{"compound": "BaCaRu2O6", "space_group": "I-42m", "method": "HSE06 hybrid DFT", "theoretical band gap [eV]": 0.00}
{"compound": "MgY4ScIr2", "space_group": "R-3m", "method": "DFT (PBE)", "theoretical density [g/cm^3]": 7.372, "average nearest-neighbor distance [Å]": 3.040, "a-axis lattice constant [Å]": 5.006, "cell parameter along the c axis [Å]": 25.20, "⟨dNN⟩ (Ir site, 14-fold coordination) [Å]": 3.304}
{"compound": "As₄GaSb₃", "space_group": "R3m", "system": "fixed GaAl₃As₄ cell", "method": "DFT-LDA", "density of electronic states g(E) within roughly 0.2 eV on either side of the Fermi level [states/eV per atom]": 0.384}
{"compound": "TiCoNi2Al2", "space_group": "Amm2", "system": "-1.6% uniaxial strain along [010]", "method": "DFT-LDA", "theoretical band gap [eV]": 0.00}
{"compound": "LiCuVO4", "space_group": "Imma", "method": "DFT (PBEsol)", "net magnetic moment μ [μ_B/atom]": 0.14, "measured": "saturation moment per atom = 0.1643 μB (single crystal, in a saturating field, along c, 1.3 K, pulsed-field magnetisation)"}
{"compound": "Mg3P2", "space_group": "Pn-3m", "system": "+0.75% biaxial strain in the (111) plane", "method": "SevenNet-0 (machine-learned potential)", "lowest zone-centre optic mode frequency (negative when imaginary) [1/cm]": 74.56}
{"compound": "Al₂BiLaO₆", "space_group": "R32", "method": "r2SCAN meta-GGA", "theoretical Eg (direct) [eV]": 3.196}
{"compound": "C₂Si", "space_group": "P3m1", "method": "DFT (PBE)", "cell volume per atom [Å^3/atom]": 9.0}
{"compound": "CdIn2Se4", "space_group": "Aem2", "method": "PBE+D3(BJ)", "theoretical band gap [eV]": 0.74, "measured": "CdIn2Se4 (P-42m): band gap = 1.55 eV (photocurrent spectral response in a photoelectrochemical cell)"}
{"compound": "LaO₃Ti", "space_group": "P3̄m1", "method": "DFT-LDA", "theoretical band gap [eV]": 0.00, "measured": "LaO3Ti (Pnma): band gap = 0.1 eV (300 K, optical conductivity)"}
{"compound": "CaMn2Sb2", "space_group": "P-3m1", "method": "DFT (PBE)", "cell volume per atom [Å^3/atom]": 25.7}
{"compound": "GaBNAs", "space_group": "P-6m2", "method": "r2SCAN+D3(BJ)", "cell volume per atom [Å^3/atom]": 16.1}
{"compound": "Se₂W", "system": "nanosheet, ε_biax = +1% in plane", "method": "SevenNet-l3i5 (machine-learned potential)", "elastic strain energy [meV atom⁻¹]": 2.765, "average in-plane stress (tensile positive) [N/m]": 1.360}
{"compound": "hexagonal Na₃Sb", "system": "under biaxial strain of +1.2% in the (112̄0) plane", "method": "DFT (PBEsol)", "εzz (z normal to the (112̄0) plane) [%]": -0.566}
{"compound": "Cd₂MgSe₄Zn", "space_group": "I4̄", "system": "under biaxial strain of -2.4% in the (001) plane", "method": "DFT (PBE)", "cell volume per atom [Å^3/atom]": 26.9}
{"compound": "LaLuAl2O6", "space_group": "I-42m", "system": "+2% uniaxial strain along [110]", "method": "r2SCAN+rVV10", "remark": "doubtful", "orientationally averaged effective hole mass (harmonic average) [m0]": 3.057}